In (space group P63/mmc) was studied in SCAN, where its volume equals 25.9 Å³/atom. Experiment gives In (I4/mmm) a volume of 25.49 Å³/atom (diffraction).
Within WC, Ag2CoAl3 (space group P4/mmm, tetragonal) is found to have a volume of 14.4 Å³/atom.
Within DFT-LDA, BaSr2Sc2O6 (space group I4/mmm, tetragonal) is found to have a hole mass (harmonic mean over directions) of 1.330 m_e.
Within HISS, Nb2Al (space group I4/mmm) is found to have a volume of 17.3 Å³/atom.
Ti4CoCu8Al3 (space group P4/mmm, tetragonal) (at 12 GPa) was studied in optB88-vdW, where its magnetic moment equals 0.20 μB/atom.
Within LMBJ, SrTaH7 (space group P21/m, monoclinic) (at 9 GPa) (remark: doubtful) is found to have an electron effective mass of 2.05 m_e.
SiH4 (space group C2/c) (at 8 GPa) was studied in PBEsol+D3(BJ), where its calculated band gap equals 2.52 eV.
Within DFT (PBEsol), Pb3ZrTiRuO9 (space group Amm2) (-1.2% biaxial strain in the (100) plane) is found to have a magnetic moment of 0.13 μB/atom.
KCoC4O4 (space group I-4, tetragonal) was studied in PET-OMat-S (machine-learned potential), where its volume equals 18.0 Å³/atom. Experiment gives KCoC4O4 (C2/c) a volume of 17.84 Å³/atom (diffraction).
ZrVCu2Si4 (space group P4mm) was studied in DFT (r2SCAN), where its density of states within about 0.2 eV of the Fermi level equals 0.222 states/eV per atom, its shear modulus (Hill average) equals 105.0 GPa, its Young's modulus (Hill average) equals 255.5 GPa, its elastic constant C11 equals 276.0 GPa, its elastic constant C12 equals 100.8 GPa and its elastic constant C13 equals 95.71 GPa.
Within SevenNet-l3i5 (machine-learned potential), La6Cu2ZnAg3 (space group I4mm, tetragonal) is found to have a volume of 26.6 Å³/atom.
CsNa2TaSe3O (space group Cm, monoclinic) was studied in LAK, where its calculated smallest direct gap equals 3.037 eV.
ErLi2Au3 (space group P4/mmm, tetragonal) (lattice fixed to that of LaLi2Au3) was studied in DFT (r2SCAN), where its density of states within about 0.2 eV of the Fermi level equals 1.032 states/eV per atom, its spin polarisation near the Fermi level equals -68.83 % and its largest spin moment on one atom equals 2.511 μB.
AgLiIn2Te4 (space group Fmm2, orthorhombic) was studied in DFT (PBEsol), where its volume equals 32.4 Å³/atom.
Within DFT (PBEsol), Mn2PtNiN (space group P4/mmm) (at 10 GPa) is found to have a magnetic moment of 1.14 μB/atom.
Na2ScTiO4 (space group P2/m) (+0.8% biaxial strain in the (001) plane) was studied in DFT (PBEsol), where its density of states within about 0.2 eV of the Fermi level equals 0.375 states/eV per atom, its spin polarisation near the Fermi level equals 76.70 %, its largest spin moment on one atom equals 0.725 μB, its energy relative to the unstrained cell equals 1.132 meV/atom and its mean in-plane stress, positive in tension equals 2.309 GPa.
Within hybrid DFT (HSE06), RbHf2Cl6 (space group P-31m) is found to have a volume of 29.2 Å³/atom.
Within DFT-LDA, xenon (Xe) (space group Im-3m, cubic) (remark: doubtful) is found to have a hole mass (harmonic mean over directions) of 1.018 m_e.
Li4UO5 (space group I4/m, tetragonal) was studied in DFT-LDA (remark: doubtful), where its hole mass (harmonic mean over directions) equals 4.638 m_e.
Within DFT-LDA, AgSbF4 (space group P4/mmm, tetragonal) (remark: doubtful) is found to have a hole mass (harmonic mean over directions) of 7.961 m_e.
WSSe (space group Pm, monoclinic) (uniaxial [001] strain of +1.5%) was studied in r²SCAN+D3(BJ), where its calculated band gap equals 1.11 eV. Measurements on WSSe (P3m1) find an optical gap of 1.84 eV (film, 1 layer, photoluminescence band centre).
Fe6NO (space group R-3, rhombohedral) was studied in DFT (PBEsol), where its volume equals 9.8 Å³/atom.
Within SevenNet-l3i5 (machine-learned potential), Ni2AgSn6 (space group C2/m, monoclinic) (remark: without LO-TO splitting) is found to have a highest zone-center phonon of 155 cm-1.
SnGe2STe2 (space group P-3m1) (at 1 GPa) was studied in r²SCAN-L (remark: doubtful), where its density of states within about 0.2 eV of the Fermi level equals 0.035 states/eV per atom.